We ran DFT (LDA) on Cl3 I1 Pt1 (space group C2/m, monoclinic) ((001)-plane biaxial strain: +1.2%) and found that its calculated minimum direct energy gap is 0.308 eV.

When GaAl6BN8 (space group F-43m) is calculated with PBE0, the calculated minimum direct energy gap is 5.212 eV.

We ran hybrid DFT (HSE06) on Mg3Zn2Te5 (space group I-4m2) and found that its calculated minimum direct energy gap is 2.596 eV.

When wurtzite ZnTe (space group P63mc) (+1.2% biaxial strain in the (0001) plane) is calculated with hybrid DFT (HSE06), the calculated minimum direct energy gap is 2.215 eV. Experiment gives ZnTe (P63mc) a band gap of 2.3 eV (nanostructure, micro-photoluminescence of single nanowires at room temperature).

When Br5 In1 K2 (space group C2, monoclinic) is calculated with AM05, the calculated minimum direct energy gap is 2.869 eV.

We ran r²SCAN+rVV10 on O8 Si3 Sn1 (space group Pmmm, orthorhombic) and found that its calculated minimum direct energy gap is 4.085 eV.

We ran DFT-PBEsol on B20 RuGe (space group P2_13, cubic) (remark: doubtful: the gap is so narrow that the bands may be crossed or inverted) and found that its calculated minimum direct energy gap is 0.255 eV. Experiment gives RuGe (P213) a band gap of 0.15 eV (B20 cubic, ceramic, electrical resistivity).

When MgAl4As4Se (space group R3m) is calculated with PBEsol+D3(BJ), the calculated minimum direct energy gap is 1.885 eV.

When Fe1 Ga12 Ru3 (space group Amm2, orthorhombic) ((001)-plane biaxial strain: +1.2%) is calculated with DFT (LDA), the calculated minimum direct energy gap is 0.497 eV.

We ran DD-RSH-CAM on Ca3 Mg1 O4 (space group Cmmm, orthorhombic) ([001] axis strained uniaxially by +1.6%) and found that its calculated minimum direct energy gap is 7.259 eV.

When Mo1 S1 Se1 (space group Cm, monoclinic) ((100)-plane biaxial strain: +1.5%) is calculated with HISS+SOC, the calculated minimum direct energy gap is 1.647 eV.

We ran hybrid DFT (HSE06) on Cs2 S3 Te1 Y2 (space group P3m1, trigonal) ((0001)-plane biaxial strain: -1.5%) and found that its calculated minimum direct energy gap is 2.252 eV.

We ran hybrid DFT (HSE06) on Ba4 Ge1 S5 (space group I4, tetragonal) and found that its calculated minimum direct energy gap is 3.004 eV.

When pyrite PtN2 is calculated with DFT (r2SCAN), the calculated minimum direct energy gap is 1.941 eV.

When Se6 Ti2 Zr1 (space group R-3, rhombohedral) ((0001)-plane biaxial strain: +4.5%) is calculated with HSE06+D3(BJ), the calculated minimum direct energy gap is 0.517 eV, the strain energy is 38.64 meV per atom and the average in-plane stress (tensile positive) is 5.989 GPa.

We ran DFT (r2SCAN) on Ca2 O8 Ti3 (space group C2/m, monoclinic) (at 15 gigapascals) and found that its calculated minimum direct energy gap is 3.526 eV.

We ran optPBE-vdW on Ca1 O6 Sn1 Te1 (space group P312, trigonal) and found that its calculated minimum direct energy gap is 2.712 eV.

When γ-InSe (space group R3m, rhombohedral) ([1-100] axis strained uniaxially by -1%) is calculated with HSE06+D3, the calculated minimum direct energy gap is 1.296 eV, the strain energy is 0.597 meV per atom and the σ (uniaxial, tension positive) is -0.628 GPa. Measurements on unstrained InSe (rhombohedral, R3m) find a smallest direct gap of 1.35 eV.

We ran hybrid DFT (HSE06) on Lu3 O4 S3 Sc1 (space group Amm2, orthorhombic) and found that its calculated minimum direct energy gap is 2.901 eV.

We ran PBE0 on O4 Sr1 W1 (space group Cmc2_1, orthorhombic) and found that its calculated minimum direct energy gap is 4.512 eV.

We ran r²SCAN+SOC on Cd1 Mg1 S4 Zn2 (space group Cm, monoclinic) ((001)-plane biaxial strain: +1.6%) and found that its calculated minimum direct energy gap is 2.424 eV.

When Ag2 Al1 In1 O4 (space group P-3m1, trigonal) (lattice fixed to that of ScAg2InO4) is calculated with hybrid DFT (HSE06), the calculated minimum direct energy gap is 2.884 eV.

We ran hybrid DFT (HSE06) on Cd2 Mg3 O5 (space group R-3m, rhombohedral) and found that its calculated minimum direct energy gap is 3.291 eV.

When tetragonal zircon BiVO4 (space group I4_1/amd, tetragonal) ((001)-plane biaxial strain: +1.5%) is calculated with TASK, the calculated minimum direct energy gap is 3.411 eV.

We ran GW (G0W0@HSE06) on NaMg4Sb3 (space group P4/mmm) (at 2 GPa) and found that its calculated minimum direct energy gap is 1.344 eV.

When Al2 Mg1 S4 (space group R-3m, rhombohedral) is calculated with rev-vdW-DF2, the calculated minimum direct energy gap is 2.064 eV. In experiments on Al2 Mg1 S4 (Pnma), the optical gap is 4.33 eV (at 13 K, by optical absorption, on a single crystal).

We ran hybrid DFT (HSE06) on Al2 Mn1 V1 (space group F-43m, cubic) ([110] axis strained uniaxially by -2%) and found that its calculated minimum direct energy gap is 0.611 eV, its strain energy is 1.463 meV per atom and its σ (uniaxial, tension positive) is -1.982 GPa.

We ran GW (G0W0@r²SCAN) on Hf1 Pt4 S10 (space group C2/m, monoclinic) and found that its calculated minimum direct energy gap is 1.863 eV.

When Al3 Ga1 N4 (space group R3m, rhombohedral) (at 12 gigapascals) is calculated with N12-SX, the calculated minimum direct energy gap is 5.024 eV. When Al0.75Ga0.25N (alloy, wurtzite, P63mc) is measured, the band gap is 5.25 eV (film, 300 K, deep-UV photoluminescence).

We ran DFT-PBEsol on Ca1 Li2 S4 Si1 (space group I-42m, tetragonal) and found that its calculated minimum direct energy gap is 2.476 eV.

We ran DFT (LDA) on Ca2 Cl6 In1 K1 (space group R3, rhombohedral) and found that its calculated minimum direct energy gap is 3.382 eV.

We ran PBEsol0 on As1 Ga1 In5 P5 (space group P3m1, trigonal) ((11-20)-plane biaxial strain: -1%) and found that its calculated minimum direct energy gap is 1.530 eV.